DFT results

| Compound | Space group | Case | observed | Theory | Mean atomic volume [Å³/atom] |
|---|---|---|---|---|---|
| TiSnS4 | P3m1, no. 156 | -2% (0001) biaxial strain | - | PBE+D3(BJ) | 20.0 |
| Ge3Si3N8 | P-6, no. 174 | -0.5% uniaxial deformation along [0001] | - | PET-OMat-S (machine-learned potential) | 11.6 |
| Li4Mg2SiSn | Cmm2, no. 35 | +1% uniaxial deformation along [001] | - | DFT (PBEsol) | 17.4 |
| wurtzite InAs | P63mc | - | InAs (F-43m): volume = 27.79 Å³/atom (diffraction) | GFN1-xTB (tight binding) | 28.1 |
| hexagonal ZnTiO3 | - | - | - | DFT (PBEsol) | 10.3 |
| V6PN2 | P312, no. 149 | - | - | DFT (LDA) | 11.2 |
| B6AsSb5 | P3m1 | - | - | DFT (LDA) | 16.9 |
| GeSiO4 | Immm | - | - | rigid-ion Morse (force field) | 8.9 |